Simulation summary

Pb2InNbO6 (Pmm2) | HSE06 | computed energy band gap: 3.5 eV
1T-platinum ditelluride, uniaxial [0001] strain of +1% | r2SCAN+D3(BJ) | volume: 25 Å³ per atom [experiment: unstrained PtTe2 (P-3m1): volume = 24.43 Å³/atom (diffraction)]
La3Si2N3O4 (Immm) | PBE | length of lattice vector a: 3.642 angstrom | unit cell dimension b: 3.727 angstrom | lattice constant c: 21.38 angstrom | crystallographic density Dx: 6.627 g/cc | mean nearest-neighbour distance: 2.105 angstrom | shortest bond length from Si to its first coordination sphere: 1.774 angstrom
Sn8HgAu (C222), uniaxial [100] strain of -1.6% | vdW-DF2 | volume: 32 Å³ per atom
Ru3WO8 (Pmmm) | r2SCAN | length of lattice vector a: 3.070 angstrom | unit cell dimension b: 6.442 angstrom | lattice constant c: 6.506 angstrom | crystallographic density Dx: 7.938 g/cc | mean nearest-neighbour distance: 1.954 angstrom | shortest bond length from Ru to its first coordination sphere: 1.960 angstrom
Zn3MgSSe3 (Pm), (001)-plane biaxial strain: +2%, cell clamped out of plane | r2SCAN | mean nearest-neighbour distance: 2.457 angstrom | shortest bond length from S to its first coordination sphere: 2.386 angstrom | longest center-to-vertex distance in the S coordination polyhedron: 2.504 angstrom
CrB-type nickel monoboride | WC | density of states within about 0.2 eV of the Fermi energy: 0.282 states/eV per atom | avg. Fermi velocity vF: 4.800 10⁵ m/s
Ag4NaBr5 (C2/m), (001) biaxial strain, ε = +0.8% | PBE (remark: doubtful) | hole effective mass mh* harmonically averaged over directions: 0.773 m₀